First-principles data

| formula | symmetry | case | method | volume [Å³/atom] | observed |
|---|---|---|---|---|---|
| B2 nickel monoaluminide | Pm-3m | pressurized to 12 GPa | r2SCAN | 11.0 | NiAl (Pm-3m) at ambient pressure: volume 11.96 Å³/atom (diffraction) |
| alpha-tin | Fd-3m | - | GFN1-xTB (tight binding) | 34.4 | volume 34.19 Å³/atom (diffraction) |
| Ba4Zr3TaO12 | Im-3m | - | MACE-MPA-0 (machine-learned potential) | 15.1 | - |
| SnTiO2Te | Pmm2 | at 5 GPa | PBEsol | 17.5 | - |
| CaCu2O2 | I4_1/amd | - | PET-OMAD-S (machine-learned potential) | 12.8 | - |
| Cr2Br5 | C2/c | - | PBE | 27.7 | - |
| WOS | Cmmm | +2% axial strain in the [100] direction | optB86b-vdW | 14.5 | - |
| Mg3Zn2O5 | I4/mmm | pressurized to 5 GPa | PET-OMat-S (machine-learned potential) | 9.6 | - |
| La7Ni3 | P63mc | - | MACE-MPA-0 (machine-learned potential) | 28.6 | volume 28.83 Å³/atom (diffraction) |
| Sn3GeO8 | I-42m | pressurized to 10 GPa | r2SCAN | 10.3 | - |
| titania | P4_2/nmc | pressurized to 4 GPa | CHGNet 0.3.0 (machine-learned potential) | 10.0 | TiO2 (P42/mnm) at ambient pressure: volume 10.41 Å³/atom (diffraction) |
| W2Se3Te | P-6m2 | ordered, space group P3m1, 15% unlike pairs | PET-MAD-S 1.6+D3(BJ) (machine-learned potential) | 21.8 | - |
| SrCaTa2O6 | Imm2 | - | SevenNet-l3i5 (machine-learned potential) | 13.0 | - |
| HfZr2Se6 | Immm | - | LDA | 22.0 | - |
| Ge9Sn2Si | Cm | -0.75% axial strain in the [001] direction | GFN1-xTB (tight binding) | 25.2 | - |
| CdSnMgO3 | Pmm2 | - | revTPSS | 17.4 | - |
| RbWAs2F | P4/mmm | - | PBE | 22.1 | - |
| GeSi3C3Sn | P3m1 | -1.6% axial strain in the [11-20] direction | PET-OMat-S (machine-learned potential) | 14.1 | - |
| HfTiB4 | P6/mmm | - | PBEsol | 9.1 | - |
| SiSn | R3m | - | GFN1-xTB (tight binding) | 27.3 | - |
| Ge3P4 | P63/m | - | PET-MAD-S 1.6 (machine-learned potential) | 23.8 | - |
| RbGa3 | I-4m2 | (100) biaxial strain, ε = +1.2% | PBE | 26.6 | - |
| Ga2PAs | P3m1 | (10-10) biaxial strain, ε = -3% | PBE+D3 | 21.4 | - |
| Ge3Si | P-4m2 | -1% axial strain in the [001] direction | PBE | 22.7 | - |
| Sr2PbHfO6 | Fm-3m | - | LDA | 14.2 | - |
| RbLaTi2S6 | P4/mmm | - | SevenNet-l3i5 (machine-learned potential) | 22.2 | - |
| W2ReO9 | P-3m1 | - | PBEsol | 13.7 | - |
| WSO6 | P4mm | - | PBEsol | 12.0 | - |
| δ3-molybdenum mononitride | - | (0001) biaxial strain, ε = +0.75% | PBE | 10.2 | unstrained MoN (P63mc): volume 10.01 Å³/atom (diffraction) |
| LiAg3Cl4 | P-43m | - | CHGNet 0.3.0 (machine-learned potential) | 26.1 | - |
| WSTe | R3m | - | PBE+D3(BJ) | 20.3 | - |
| Rb2Ge2Cl3I3 | Pmmm | - | rev-vdW-DF2 | 35.9 | - |